Calculated properties

formula & space group & system & theory & remark & top zone-centre optical mode [cm-1] & expt. \\
\hline
L12 NiPt3 & Pm-3m & - & CHGNet 0.3.0 (machine-learned potential) & not the ground state; without LO-TO splitting & 162 & - \\
cubic AlCNi$_3$ & No. 221 & - & MACE-MPA-0 (machine-learned potential) & without LO-TO splitting & 534 & - \\
TiN & - & +2.4% biaxial strain in the (001) plane & GFN1-xTB (tight binding) & without LO-TO splitting & 332 & - \\
MgFeO2 & P4/mmm & - & SevenNet-l3i5 (machine-learned potential) & without LO-TO splitting & 535 & - \\
trigonal WSiGe & No. 153 & -1.5% uniaxial strain along [0001] & PBEsol & without LO-TO splitting & 377 & - \\
CuZn2AlS4 & I-42m & - & PET-MAD-S 1.6 (machine-learned potential) & without LO-TO splitting & 422 & - \\
trigonal MgSiN$_2$ & No. 156 & - & PBE+D3(BJ) & without LO-TO splitting & 1043 & MgSiN2 (wurtzite-derived orthorhombic, Pna21): highest zone-centre phonon = 1026 cm⁻¹ (powder, Raman) \\
wurtzite ZnSe & - & - & vdW-DF-cx & without LO-TO splitting & 219 & ZnSe (zinc blende, F-43m): highest zone-centre phonon = 205 cm⁻¹ (powder, 300 K, Raman scattering) \\